Simulation summary

A neutral As self-interstitial in La2Co4Ge3As (P4mm) (30-atom cell, from the pure elements) was studied in r2SCAN+rVV10 (remark: doubtful: it includes the strain energy of another functional's geometry), where its energy of formation equals 2.5 eV.
Within BLYP, Au5In (R32) is found to have a DOS within ~0.4 eV of E_F of 0.296 states/eV per atom.
A (11-20)-oriented surface of ordered ZnS0.25Se0.75 (P3m1) (9.8 Å film) was studied in HISS, where its computed energy gap equals 3.5 eV.
Within vdW-DF-C09, a (0 1 0)-oriented surface of Fe2HfSi2 (Pbcm) (6.9 Å film) (remark: doubtful) is found to have a work function Φ of 4.1 eV.
Al-site Zn (next to 6 Al, 1 Pt and 7 Rh) in Rh5PtAl6 (C2/m) (1 in 18) was studied in HSE06 hybrid DFT (remark: doubtful: it includes the strain energy of another functional's geometry), where its substitution energy E_sub equals 0.9 eV.
Within DFT (PBEsol), orthorhombic erbium manganite is found to have a unit-cell parameter a of 5.470 Å, a length of lattice vector b of 7.459 Å, a c-axis length of 5.202 Å, a D_calc of 8.455 g/cm^3, a mean NN distance of 2.004 Å and a min. internuclear distance of 1.931 Å. As measured, ErMnO3 (Pnma) has a = 5.792 Å (3.6 K, neutron powder diffraction, on the paper's own axes). As measured, ErMnO3 (hexagonal, P63cm) has a density of 7.282 g/cm³ (X-ray diffraction).
Within HSE06 hybrid DFT, Ag substituting for V in VIr3 (Pm-3m) (1 in 8) is found to have a substitution energy E_sub of 4.0 eV.
Within r2SCAN meta-GGA, V substituting for Al in τ-MnAl (P4/mmm) (1 in 16) (remark: doubtful) is found to have a DOS within ~0.4 eV of E_F of 0.529 states/eV per atom, an electron spin polarization in an energy window around E_F of -38.06 %, a total spin moment per cell of 40.77 μ_B and a largest atomic spin magnetic moment of 2.880 μ_B.
Within r2SCAN meta-GGA, a (1 1 0)-oriented surface of neptunium tetrachloride (NpCl4) (I4_1/amd) (17.4 Å film) (remark: doubtful: the cell isn't fully relaxed) is found to have an ionization potential (IP) of 7.6 eV.
Hg substituting for Ag in AgCN4H4 (P-1) (1 in 4) was studied in HSE06+D3(BJ) (remark: doubtful: it includes the strain energy of another functional's geometry), where its substitution energy E_sub equals 1.1 eV.
Within HSE06 hybrid DFT, ordered Ge1.5Si0.5C (P1) is found to have a DOS within ~0.4 eV of E_F of 0.037 states/eV per atom.
MnPt2Cu5 (Pbam) was studied in r2SCAN meta-GGA, where its unit-cell parameter a equals 5.267 Å, its length of lattice vector b equals 10.53 Å and its c-axis length equals 3.709 Å.
Within DFT-LDA, Pd-site Cu (site 1 of 3) in Ca6Pd5 (C2/m) (1 in 15) (remark: doubtful: it includes the strain energy of another functional's geometry) is found to have a substitution energy E_sub of 1.5 eV.
Within mTASK, a nanosheet of TiSnPtS6 (R3) (1 layer) is found to have a directionally averaged hole effective mass (harmonic mean) of 0.565 m₀.
zirconium molybdate (ZrMo2O8) (P-3m1) was studied in HSE06+D3 (remark: doubtful: two programs disagree under rev-vdW-DF2), where its C11 equals 116.7 GPa, its C12 equals 55.81 GPa and its C44 equals 15.64 GPa.
Al-site Si (site 2 of 3) in ordered In0.25Al0.75Te (P6_3mc) (1 in 18) was studied in r2SCAN+D3(BJ), where its unit-cell parameter a equals 4.125 Å, its c-axis length equals 34.86 Å, its average nearest-neighbor distance at the 4-coordinate dopant site equals 2.601 Å and its change in average atomic volume equals -0.698 %.
Within r2SCAN meta-GGA, Ni-site Au (6-fold site) in HfNiAl (P-62m) (1 in 9) is found to have a DOS within ~0.4 eV of E_F of 0.408 states/eV per atom.
Within r2SCAN+rVV10, a nanosheet of HfZrS2Se2 (C2/m) (2 layers) is found to have a conduction band minimum below the vacuum level of 5.2 eV.
CrMn2Ni (P4/mmm) was studied in DFT (PBEsol) (remark: doubtful: the average over energy may be far from the value at the Fermi level itself, and can even change the other way), where its electron spin polarization in an energy window around E_F equals -25.23 %.
Within PET-OMat-S (machine-learned potential), MnWIr6 (P-6m2) (remark: not the ground state) is found to have a heat of formation of -0.3 eV atom⁻¹.
Within DFT-LDA, the (110) surface of SnPtO4 (I41md) (6.9 Å film) is found to have a conduction band minimum below the vacuum level of 6.9 eV.
C-site N (next to 2 Ge and 2 Si) in ordered Ge1.5Si3.5C (Cm) (1 in 6) was studied in HSE06 hybrid DFT (remark: doubtful: it includes the strain energy of another functional's geometry), where its substitution energy E_sub equals -0.2 eV.
Within BEEF-vdW, Cu-site Pd in TiIr2Cu (P4/mmm) (1 in 8) is found to have a DOS within ~0.4 eV of E_F of 0.773 states/eV per atom.
Within DFT (PBEsol), MgTiGa2 (P4/mmm) is found to have a DOS within ~0.4 eV of E_F of 0.426 states/eV per atom.